Calculated properties

At the PBEsol level, Ga₂AlInO₆ [R3] (under 4 GPa) shows a computed lowest direct band-gap energy E_dir of 2.857 eV. According to r2SCAN, Hf₃Al₃C₅ [P6₃/mmc] ((101̄0) plane strained biaxially by +2%) has a volume per atom of 12 Å3/atom. At the PET-MAD-S 1.6 (machine-learned potential) level, Mg₃Zn₃S₅Se [P3m1] (uniaxial strain ε = -1.5% along [112̄0]) shows a volume per atom of 22 Å3/atom. According to SevenNet-0+D3(BJ) (machine-learned potential), Sn₂GeSe₆ [P3̄1m] (remark: without LO-TO splitting) has a highest phonon wavenumber at q = 0 (without LO–TO splitting) of 207 cm⁻¹. At the PET-OMat-S (machine-learned potential) level, ordered Nb₀.₅Ta₀.₅C [P6̄m2] shows an incompressibility of 228 GPa. According to LDA, LaSbN2Br2 [Pmm2] (remark: doubtful: the average over energy may be far from the value at the Fermi level itself, and can even change the other way) has a mean density of states in a window of roughly ±0.2 eV centred on EF of 0.247 states/eV per atom. According to optB88-vdW, SnGeSiO6 [P2] has a me* of 0.48 m_e. Experimentally, C (Fd-3m) at ambient pressure has a volume of 5.67 Å³/atom (323 K, diffraction). At the Tersoff (force field) level, cubic diamond (carbon) (under 3 GPa) shows a volume per atom of 6 Å3/atom.